Calculated properties

ferroelectric lithium metatantalate, (0001) plane strained biaxially by +2.25%
functional: PBEsol
remark: without LO-TO splitting
maximum zone-center phonon frequency (no LO-TO splitting): 899 1/cm

ZnIn2S4 (zinc thioindate), nanosheet, in-plane ε_xx = ε_yy = +2.4%
functional: r²SCAN
remark: without LO-TO splitting
maximum zone-center phonon frequency (no LO-TO splitting): 369 1/cm

InAlCdO4 (space group R3m, rhombohedral), fixed InAlZnO4 cell
functional: SevenNet-l3i5 (machine-learned potential)
remark: without LO-TO splitting
maximum zone-center phonon frequency (no LO-TO splitting): 787 1/cm

ZrGa3 (space group I4/mmm, tetragonal)
functional: PET-MAD-S 1.6 (machine-learned potential)
remark: without LO-TO splitting
maximum zone-center phonon frequency (no LO-TO splitting): 251 1/cm

In2GaSbAs4 (space group I-4)
functional: PET-OMAD-S (machine-learned potential)
remark: without LO-TO splitting
maximum zone-center phonon frequency (no LO-TO splitting): 227 1/cm

Pb2SSe (space group P4/nmm), +2.25% shear strain between [100] and [001]
functional: r2SCAN+rVV10
remark: without LO-TO splitting
maximum zone-center phonon frequency (no LO-TO splitting): 186 1/cm

ordered GaTe0.5Se0.5, nanosheet, +2% uniaxial strain along the shortest lattice vector, other dimensions fixed
functional: PBE
remark: without LO-TO splitting
maximum zone-center phonon frequency (no LO-TO splitting): 275 1/cm

A15 Ti3Au, (001) plane strained biaxially by +1.6%
functional: PET-MAD-S 1.6 (machine-learned potential)
remark: without LO-TO splitting
maximum zone-center phonon frequency (no LO-TO splitting): 295 1/cm

MgAuAl (space group F-43m, cubic), fixed LuAuAl cell
functional: MACE-MPA-0 (machine-learned potential)
remark: without LO-TO splitting
maximum zone-center phonon frequency (no LO-TO splitting): 188 1/cm

ordered MoSe0.5S1.5, nanosheet, in-plane ε_xx = ε_yy = +1.6%
functional: PBE
remark: without LO-TO splitting
maximum zone-center phonon frequency (no LO-TO splitting): 433 1/cm

HfSn2SiO8 (space group P3m1, trigonal)
functional: SevenNet-0 (machine-learned potential)
remark: without LO-TO splitting
maximum zone-center phonon frequency (no LO-TO splitting): 1068 1/cm

TaS2 (tantalum disulphide), nanosheet, in-plane ε_xx = ε_yy = +1%
functional: PBE
remark: without LO-TO splitting
maximum zone-center phonon frequency (no LO-TO splitting): 383 1/cm

GeSi2 (space group I-4m2, tetragonal), (001) plane strained biaxially by -1%
functional: MACE-MPA-0 (machine-learned potential)
remark: without LO-TO splitting
maximum zone-center phonon frequency (no LO-TO splitting): 399 1/cm

Zn3SSeTe (space group P3m1)
functional: MACE-MPA-0 (machine-learned potential)
remark: without LO-TO splitting
maximum zone-center phonon frequency (no LO-TO splitting): 282 1/cm

ordered Hg0.25Zn0.75S (space group Pm, monoclinic), (010) plane strained biaxially by +2%
functional: PET-OMAD-S (machine-learned potential)
remark: without LO-TO splitting
maximum zone-center phonon frequency (no LO-TO splitting): 326 1/cm

GaN (gallium mononitride), external pressure of 10 GPa
functional: PBE
remark: without LO-TO splitting
maximum zone-center phonon frequency (no LO-TO splitting): 699 1/cm
measured: GaN (P63mc) at ambient pressure: highest zone-centre phonon = 692 cm⁻¹ (300 K, inelastic x-ray scattering)

Ag4Br3Cl (space group Pm-3m)
functional: PBE
remark: without LO-TO splitting
maximum zone-center phonon frequency (no LO-TO splitting): 126 1/cm

alpha-quartz SiO2 (space group P3121)
functional: Vashishta (force field)
remark: without LO-TO splitting
maximum zone-center phonon frequency (no LO-TO splitting): 576 1/cm
measured: highest zone-centre phonon = 1157 cm⁻¹ (1.5 K, infrared reflectivity fit)

RbLi4La (space group P6/mmm, hexagonal), -3% uniaxial deformation along [0001], cell otherwise fixed
functional: PBEsol
remark: without LO-TO splitting
maximum zone-center phonon frequency (no LO-TO splitting): 316 1/cm

alpha-tin(II) oxide (space group P4/nmm, tetragonal), +1.6% (001) biaxial strain, out-of-plane dimension fixed
functional: PBE+D3(BJ)
remark: without LO-TO splitting
maximum zone-center phonon frequency (no LO-TO splitting): 422 1/cm

Ag3Sn (space group Pm-3m)
functional: PBE
remark: without LO-TO splitting
maximum zone-center phonon frequency (no LO-TO splitting): 135 1/cm

wurtzite cadmium monosulfide, external pressure of 1 GPa
functional: PBE
remark: without LO-TO splitting
maximum zone-center phonon frequency (no LO-TO splitting): 289 1/cm
measured: CdS (F-43m): highest zone-centre phonon = 246 cm⁻¹ (film, 4.1 nm, 100 K, in situ resonant Raman)

Bi3Sb (space group R3m, rhombohedral), (0001) plane strained biaxially by +0.5%
functional: PET-OMAD-S (machine-learned potential)
remark: without LO-TO splitting
maximum zone-center phonon frequency (no LO-TO splitting): 126 1/cm

TlScZr2O6 (space group Amm2)
functional: MACE-MPA-0 (machine-learned potential)
remark: without LO-TO splitting
maximum zone-center phonon frequency (no LO-TO splitting): 767 1/cm